Compound, Space group, Method, Mean atomic volume [Å³/atom], experimental value
PtZnSn, "Pnma, #62", DFT-r2SCAN, 19.7, -
TmBr2F, "Immm, #71", r2SCAN+rVV10, 27.1, -
Sc2Pt2Zn, "P4/mbm, #127", DFT-r2SCAN, 18.2, -
C10H10N2, "Fdd2, #43", r2SCAN+rVV10, 8.9, "volume 9.29 Å³/atom (100 K, diffraction)"
Hf4AlC2Se, P-6m2, DFT-r2SCAN, 16.2, -
HfPt2, "Cmcm, #63", DFT-r2SCAN, 17.2, -
SrIrPtGa2, P4/nmm, DFT-r2SCAN, 19.4, -
BaSrBiSbO6, "P-1, #2", DFT-r2SCAN, 15.3, -
C8H10Cu2F4N4O2, P21/c, r2SCAN+rVV10, 9.0, "volume 9.54 Å³/atom (293 K, diffraction)"
DyIrIn, "P-62m, #189", DFT-r2SCAN, 21.1, -
PdAsTe, "P213, #198", DFT-r2SCAN, 21.5, -
Ti2Pd6Pt, "C2/m, #12", DFT-r2SCAN, 14.9, -
NaLi2AgS2, "Ibam, #72", DFT-r2SCAN, 18.9, -
MgTa4Se8, "P63/mmc, #194", DFT-r2SCAN, 21.7, -
Sr3PbBr8, "C222, #21", r2SCAN+rVV10, 39.5, -
KBSe2, "R-3c, #167", r2SCAN+rVV10, 27.4, -
LaIrH6, "R-3m, #166", DFT-r2SCAN, 9.7, -
SrMoO4, "Cmcm, #63", DFT-r2SCAN, 16.6, SrMoO4 (I41/a): volume 14.59 Å³/atom (diffraction)
LiAc2NpS5, "Cmc21, #36", DFT-r2SCAN, 24.6, -
CsMgAcF6, Imma, DFT-r2SCAN, 18.0, -
Sr12P6O, "R-3, #148", r2SCAN+rVV10, 31.8, -
Th2H2Se3, "Immm, #71", DFT-r2SCAN, 20.4, -
YNi2Ga, Pmma, DFT-r2SCAN, 16.0, -
SrTaTeO6, "P-31c, #163", DFT-r2SCAN, 14.9, -
GaHfF5, "C2/c, #15", DFT-r2SCAN, 17.4, -
C12H11Cl2MnN5O, "Cc, #9", r2SCAN+rVV10, 10.8, -
SrCa2FeH8, P-3m1, DFT-r2SCAN, 11.5, -
Mg4Pd5Sn6, R3m, DFT-r2SCAN, 21.1, -
ScCo2, "P63/mmc, #194", DFT-r2SCAN, 13.8, ScCo2 (Fd-3m): volume 13.63 Å³/atom (diffraction)
Sr2Ir4SbAs3, "P-4m2, #115", DFT-r2SCAN, 19.5, -
Li2MnGeSe4, Pmn21, DFT-r2SCAN, 24.0, -
CsBa2I5, "Immm, #71", r2SCAN+rVV10, 48.2, -